Simulation summary

hafnium tantalum selenide (HfTaSe4), two-dimensional crystal, in-plane strain: +1.5%, biaxial by DFT-PBE (remark: without LO-TO splitting) => highest optical phonon frequency at Γ 233 cm-1
bismuth tantalum selenide (BiTaSe4) [P2/m, #10] by DFT (LDA) => V/N 24 Å³ per atom
Al4SnO8 [C2/m], +1.5% biaxial strain in the (001) plane by rigid-ion Morse (force field) => energy difference ΔE with respect to the unstrained lattice 5.464 meV per atom, average in-plane normal stress (+ tensile, − compressive) 5.661 GPa
CsAgFCl [P4/mmm, #123] by PET-MAD-S 1.6 (machine-learned potential) => shear modulus (VRH average) 8.24 GPa, Hill-averaged Young's modulus 21.92 GPa, elastic stiffness c11 19.23 GPa, elastic stiffness c12 16.94 GPa, elastic stiffness c13 10.46 GPa, elastic stiffness c33 115.0 GPa
niobium titanium silicide (NbTi3Si4) [Pm, #6] by WC => calculated band gap Eg 0.0 eV
GST-124 (GeSb2Te4), two-dimensional crystal by DFT-PBE => valence band maximum below the vacuum level 4.9 eV
Sn2CS2 [I4/mmm, #139] by LAK (remark: doubtful: it includes the strain energy of another functional's geometry) => heat of formation 0.7 eV atom⁻¹
EuTiO3 [Pm-3m], +2.4% biaxial strain in the (110) plane by DFT-PBEsol => V/N 12 Å³ per atom; vs measured: unstrained EuTiO3 (Pm-3m): volume 11.91 Å³/atom (diffraction)
SnSi3O8 [R3m, #160], P = 1.5 GPa by rigid-ion Morse (force field) => V/N 19 Å³ per atom
La2MnN2Cl2 [I4/mmm, #139] by DFT-PBEsol (remark: doubtful) => magnetic moment 0.4 μB/atom
SiZrCN [P4/mmm, #123] by DFT-PBEsol => ΘD (elastic) 791.9 K
vanadium tantalum niobium carbide (VTaNbC3) [P3m1, #156] by TPSS => density of states within about 0.2 eV of the Fermi energy 0.413 states/eV per atom